DFT-PBEsol gives ordered HgTe0.5S0.5 [P-4m2, No. 115] a volume of 30 Å³/atom. PET-OMat-S (machine-learned potential) predicts that NaCl-type HfC has a volume of 13 Å³/atom. r²SCAN+D3(BJ) predicts that hcp Cd [P63/mmc] has a volume of 21 Å³/atom. Experimentally, it has a volume of 21.59 Å³/atom (diffraction). GFN1-xTB (tight binding) predicts that zinc-blende SiGe [F-43m] (-0.5% biaxial strain in the (001) plane) has a volume of 23 Å³/atom. DFT-PBEsol gives cassiterite (SnO2) a volume of 12 Å³/atom. Measurements on SnO2 (P42/mnm) find a volume of 11.91 Å³/atom (diffraction). DFT-PBEsol gives ordered Zr0.25Ti0.75N [P4/mmm, No. 123] a volume of 10 Å³/atom. MS2 gives B2 AgMg [Pm-3m, No. 221] a volume of 18 Å³/atom. In experiments on AgMg (Pm-3m), the volume is 17.64 Å³/atom (diffraction). DFT-PBE gives LiF [Fm-3m] (+3% uniaxial strain along [001]) a volume of 9 Å³/atom. Experiment gives unstrained LiF (Fm-3m) a volume of 8.17 Å³/atom (diffraction). DFT-PBEsol gives SnCuPdSb [P3m1, No. 156] a volume of 19 Å³/atom. PET-OMAD-S (machine-learned potential) predicts that ReC2 [P63/mmc, No. 194] has a volume of 9 Å³/atom. vdW-DF-cx gives rock-salt TiN a volume of 9 Å³/atom. Measurements on it find a volume of 9.51 Å³/atom (diffraction). DFT-PBEsol gives AuBaSF [P4/nmm, No. 129] a volume of 20 Å³/atom.